We ran r2SCAN+rVV10 on the neutral point defect Mnᵢ in MgMnSn₄ (space group Fmmm) (24-atom cell) and found that its DOS near E_F (about ±0.4 eV) is 0.443 states/eV per atom, its spin polarization P close to the Fermi level is -1.34 %, its total magnetization of the cell is 3.564 μ_B and its highest spin moment of any atom is 3.614 μ_B.
When ordered HfS₁.₅Se₀.₅ (space group P2₁/m) is calculated with rVV10, the harmonic average of the effective mass of holes over crystal directions is 0.412 m_0, the polycrystalline shear modulus in the Voigt-Reuss-Hill approximation is 24.57 GPa, the aggregate Young's modulus Y (VRH) is 60.66 GPa and the Poisson's ratio ν_H in the Hill approximation is 0.234.
When Ca₂V₂O₇ (space group C2/m) is calculated with MACE-MPA-0 (machine-learned potential), the polycrystalline shear modulus in the Voigt-Reuss-Hill approximation is 28.66 GPa, the aggregate Young's modulus Y (VRH) is 75.89 GPa, the Poisson's ratio ν_H in the Hill approximation is 0.324, the polycrystalline longitudinal elastic wave velocity v_l is 6.191 km s⁻¹, the transverse sound velocity v_t of the polycrystalline aggregate is 3.160 km s⁻¹ and the Debye temperature from elastic constants is 423.1 K.
We ran HSE06 on CoIrSb₂P₂ (space group Pc) and found that its crystal density is 8.974 g/cc, its ⟨d_NN⟩ is 2.358 Å, its lattice parameter along the a axis is 6.100 Å, its unit cell dimension b is 6.054 Å, its lattice parameter c is 6.117 Å and its interaxial angle β in the conventional cell is 114.2 degrees.
When the (110) surface of Rh5Pt (space group P4/mmm) (7.6 Å film) is calculated with vdW-DF-cx, the WF is 5.1 eV.
We ran HSE06 on the point defect In_Sn in PbSnS₂ (space group R3̄m) (1 in 7) (remark: doubtful: it includes the strain energy of another functional's geometry) and found that its substitution energy is 0.2 eV.
We ran PBEsol on the point defect Ba_Rb in Rb₂RhF₆ (space group P3̄m1) (1 in 6) and found that its DOS near E_F (about ±0.4 eV) is 0.639 states/eV per atom, its spin polarization P close to the Fermi level is -39.30 %, its total magnetization of the cell is 2 μ_B and its highest spin moment of any atom is 0.405 μ_B.
When the point defect Cd_Mg (next to 8 Au and 6 Mg) in Mg₄YAu₅ (space group P4/mmm) (1 in 16) is calculated with SOGGA (remark: doubtful: it includes the strain energy of another functional's geometry), the substitution energy is 0.7 eV.
When a neutral O interstitial in Cd2HgZn3Se6 (space group P3m1) (36-atom cell, from the pure elements) is calculated with HSE06 (remark: doubtful: it includes the strain energy of another functional's geometry), the energy of formation is 0.0 eV.
We ran r2SCAN on Ta substituting for Nb in NbSi4C5 (space group P3m1) (1 in 7) and found that its DOS near E_F (about ±0.4 eV) is 0.212 states/eV per atom.
When the (10-10) surface of Sc4PdCu2Ga (space group R-3m) (4.0 Å film) is calculated with HISS (remark: doubtful: it includes the strain energy of another functional's geometry), the specific surface energy is 1.6 J/m^2.
We ran MS-PBEl on the (001) surface of Ca4IrPt (space group C2/c) (10.5 Å film) and found that its WF is 2.6 eV.
When the neutral point defect Pᵢ in ordered In₀.₅Ga₀.₅P₀.₂₅Sb₀.₇₅ (space group P3m1) (32-atom cell, from the pure elements) is calculated with PBEsol (remark: doubtful), the energy of formation is 1.8 eV.
We ran PET-MAD-S 1.6 (machine-learned potential) on the (101) facet of Ca₃Ag₂Zn (space group P4/mmm) (6.9 Å film) and found that its specific surface energy is 0.9 J/m^2.
When the (010) facet of MoRu₃Ni₂ (space group Amm2) (6.7 Å film) is calculated with PBEsol, the WF is 4.4 eV.
When ordered AlAs₀.₅Sb₀.₅ (space group P3m1) is calculated with vdW-DF3-opt1, the average electron effective mass is 0.20 m_0.
We ran PBEsol on CaSnTeO₆ (space group P312) and found that its average electron effective mass is 0.41 m_0.
We ran PET-MAD-S 1.6 (machine-learned potential) on HfTi₂C (space group Cmmm) and found that its ΔE_f is -0.6 eV atom⁻¹.
When the (100) facet of LaZrAs (space group P4/nmm) (10.4 Å film) is calculated with PBEsol, the specific surface energy is 1.4 J/m^2.
When the point defect Ta_Sc in Mg₂ScZn (space group I4/mmm) (1 in 10) is calculated with r2SCAN+D3(BJ)-ATM, the DOS near E_F (about ±0.4 eV) is 0.440 states/eV per atom.
We ran HSE06 on Ba₅In₄S₇Te₄ (space group Imm2) and found that its calculated largest E_g near the Fermi energy is 2.081 eV and its calculated energy separation between the highest filled and lowest empty states is 2.081 eV. When it is measured, the band gap is 2.13 eV (optical absorption edge).
We ran PBEsol on Cd substituting for Al (next to 6 Al and 6 W) in Ti2W2AlC3 (space group P-6m2) (25% Cd) and found that its DOS near E_F (about ±0.4 eV) is 0.465 states/eV per atom.
We ran LDA on the point defect Sb_Al in L21 TiCu₂Al (1 in 8) and found that its DOS near E_F (about ±0.4 eV) is 0.515 states/eV per atom.
When the neutral point defect V_Pd (13-fold site) in Y₂Pd₆B (space group P4/mmm) (36-atom cell, from the pure elements) is calculated with SevenNet-l3i5 (machine-learned potential), the energy of formation is 1.7 eV.